First-principles data

Formula & Symmetry & System & experiment & Method & Cell volume per atom [Å3/atom] \\
\hline
Mo$_{2}$Ba$_{3}$O$_{9}$ & R$\bar{3}$c & - & - & r2SCAN meta-GGA & 14.7 \\
RbSmGeSe4 & P212121 & - & volume 29.92 Å³/atom (298 K, diffraction) & HSE06+D3 & 28.4 \\
FeSi-type OsSi & - & - & volume 13.22 Å³/atom (diffraction) & r²SCAN+rVV10 & 13.4 \\
CaAs$_{2}$P & P$\bar{1}$ & - & - & r2SCAN meta-GGA & 22.4 \\
SnLa$_{4}$O$_{8}$ & C2/m & - & - & r²SCAN+U+rVV10 & 15.5 \\
In$_{2}$ZnAg$_{2}$S$_{5}$ & C222$_{1}$ & - & - & r2SCAN meta-GGA & 23.5 \\
antiperovskite AuCa$_{3}$N & - & - & volume 22.42 Å³/atom (diffraction) & r²SCAN+rVV10 & 21.9 \\
Sn$_{2}$Cd$_{2}$AsP$_{3}$ & C2 & - & - & r²SCAN+rVV10 & 25.9 \\
AgAlS2 & P3m1 & - & volume 18.14 Å³/atom (diffraction) & r2SCAN meta-GGA & 18.3 \\
PdPt$_{2}$Si & Cmcm & - & - & r2SCAN meta-GGA & 14.8 \\
Sn$_{3}$BaS$_{4}$ & P2$_{1}$/m & - & - & HSE06+D3 & 24.4 \\
SnNiLiO$_{4}$ & Imma & - & - & r²SCANh & 10.8 \\
Sn$_{4}$Sr$_{4}$O$_{11}$ & P1 & - & - & r2SCAN meta-GGA & 14.2 \\
GaAl8 & I4/mmm & - & - & r2SCAN meta-GGA & 16.0 \\
Ga$_{2}$Mn & P4/mmm & - & - & r²SCAN+rVV10 & 16.1 \\
Tb$_2$FeCo$_2$ & Immm & - & - & r2SCAN meta-GGA & 18.0 \\
PtTm & Pnma & - & - & r2SCAN meta-GGA & 20.9 \\
LaTeS & P4/nmm & no spin & - & r²SCAN+rVV10 & 27.0 \\
BiAsS$_{3}$ & Pnma & - & - & r²SCAN+D4 & 23.9 \\
ZrS$_{5}$ & Cmcm & - & - & rev-vdW-DF2 & 22.2 \\
rutile NbO$_{2}$ & P4$_{2}$/mnm & NSP calculation & NbO2 (I41/a): volume 11.72 Å³/atom (diffraction) & r2SCAN meta-GGA & 11.8 \\
Co$_{4}$SrO$_{8}$ & R$\bar{3}$m & - & - & HSE06 hybrid DFT & 12.2 \\
Tc$_{3}$MoLu$_{2}$ & P6$_{3}$/mmc & - & - & r2SCAN meta-GGA & 18.0 \\
Hf$_{4}$N & C2/m & - & - & r2SCAN meta-GGA & 18.4 \\